At the DD-r2SCANH with spin-orbit coupling level, beta-Ga2O3 shows a calculated band gap of 5.50 eV. Measurements on Ga2O3 (C2/m) find a band gap of 4.7 eV (β, approximate). At the r²SCAN level, diopside (CaMgSi2O6) (C2/c) shows an electronic permittivity by r2SCAN of 2.85. According to r2SCANh, Ga16Ge7SiS8 (I-4) has a calculated band gap with spin-orbit coupling of 1.77 eV, a density of 4.53 g/cm³ and an energy above competing phases of 14 meV/atom. At the r²SCAN level, Cu3Pd13S7 (R3m) shows a calculated band gap of 0.00 eV. According to HSE06, In12PaSb3O28 (C2/m) has a formation energy of -1.65 eV per atom. At the HSE06 level, HfW2O8 (C2/m) shows a calculated band gap of 4.88 eV. According to PBEsol, Heusler Ni2TiGa has a volume of 12.3 Å³ per atom. Experimentally, it has a volume of 12.71 Å³/atom (diffraction). At the r2SCAN+rVV10 level, Ag2CdSiTe2Se2 (C2) shows a density of 5.68 g/cm³, an energy above competing phases of 57 meV/atom and a cohesive energy of 3.15 eV/atom. At the r2SCAN+rVV10 level, the Heusler Ni2NbGa(311) surface (Fm-3m) (treated as non-magnetic) shows a work function of 4.53 eV. According to r²SCAN, CuZn2InSe4 (I-4) has a density of 5.49 g/cm³, an energy above competing phases of 5 meV/atom and a cohesive energy of 3.12 eV/atom. According to RPBE, the (10-14) surface of Sc2Rh3Ga (P-3m1) (remark: on (10−14), next to Rh) has a barrier to splitting gaseous CH4 in RPBE of 0.929 eV and a transition-state energy for splitting CH4 in RPBE of 0.93 eV. At the r2SCAN+rVV10 level, Cu2BeSiTe4 (I-4) shows a magnetic moment of 0.00 μB per atom. At the PET-MAD level, the TaW3B4(111) surface (Pmm2) shows an adsorption energy of whole H2 by a learned potential, which relaxed the structures of -0.71 eV. At the HSE06 with spin-orbit coupling where it matters, at 300 K level, BaO3 (Aea2) shows a density-of-states mass of the electrons in HSE06 of 1.16 mₑ. At the r²SCAN level, MgGeO3 (Pbca) shows a density of 4.27 g/cm³, an energy above competing phases of 6 meV/atom and a cohesive energy of 5.17 eV/atom. Experiment gives MgGeO3 (ilmenite, R-3) a density of 4.97 g/cm³. At the r2SCAN+rVV10 level, NaLuO2 (R-3m) shows a volume of 12.9 Å³ per atom. At the HSE06 level, Sc(SeO3)Cl (Pnma) shows a calculated least direct gap of 5.58 eV. At the DD-RSH-CAM with spin-orbit coupling level, MgIn2O4 (Imma) shows a calculated band gap of 4.22 eV. According to r2SCAN+U, Li6Mn2O7 (C2/c) has a shear modulus of 93 GPa and a Young's modulus of 224 GPa. At the r2SCAN+rVV10 level, Al2GeS (I-42d) shows a density of 3.03 g/cm³, an energy above competing phases of 47 meV/atom and a cohesive energy of 4.16 eV/atom. According to HSE06, Ca2DyRuO6 (C2/m) (remark: 4f levels left out) has a calculated band gap of 2.40 eV. At the r²SCAN level, Ti4Co3Ni9 (P-6m2) shows a volume of 11.4 Å³ per atom. At the r²SCAN level, the (120) surface of Sc20O19 (I4/m) (remark: on (120), next to Sc) shows a barrier to splitting adsorbed NH3 in r2SCAN of 0.72 eV, an energy of NH3's fragments side by side in r2SCAN of -2.50 eV and a transition-state energy for splitting NH3 in r2SCAN of -0.413 eV. According to DD-RSH-CAM, CaNbO4 (P-1) has a calculated band gap by DD-RSH-CAM of 6.37 eV.